Benchmark for C4H12O14P2Zn (P-1)

Volume. Calculations give 9.14 Å³/atom with r2SCAN+rVV10. In the lab it is 9.63 Å³/atom (300 K, diffraction).